1. BaCl2 [#225], in the unit cell of SrCl2: DFT (r2SCAN) Poisson's ratio ν_H in the Hill approximation 0.395, polycrystalline longitudinal sound velocity 4.478 km s⁻¹, transverse acoustic velocity v_T in polycrystalline form 1.869 km s⁻¹, Θ_D (elastic) 206.1 K
2. C [Fd-3m]: AM05 Poisson's ratio ν_H in the Hill approximation 0.075, hardness (Vickers, empirical estimate) 78.07 GPa, polycrystalline longitudinal sound velocity 17.86 km s⁻¹, transverse acoustic velocity v_T in polycrystalline form 12.11 km s⁻¹, Θ_D (elastic) 2207 K [experiment: Poisson's ratio 0.07 (diamond, indenter), Vickers hardness 10060 kgf/mm² (diamond, 298 K), longitudinal speed of sound 18.108 km/s (cubic, 298 K, quasi-isotropic), transverse speed of sound 12.8 km/s (diamond), Debye temperature 1860 K (diamond, 3-layer polytype, calorimetric, fitted where Cm = half of 3R)]
3. B2 PdCu [#221]: DFT-PBEsol Poisson's ratio ν_H in the Hill approximation 0.370
4. cubic perovskite MgTiO3: DFT-PBEsol Poisson's ratio ν_H in the Hill approximation 0.297, polycrystalline longitudinal sound velocity 9.353 km s⁻¹, transverse acoustic velocity v_T in polycrystalline form 5.027 km s⁻¹, Θ_D (elastic) 750.4 K [experiment: MgTiO3 (R-3): Debye temperature 687 K (from elastic constants, from the density and sound velocities measured by Liebermann); MgTiO3 (ilmenite structure, R-3): longitudinal speed of sound 8.38 km/s (polycrystal), transverse speed of sound 4.49 km/s (polycrystal)]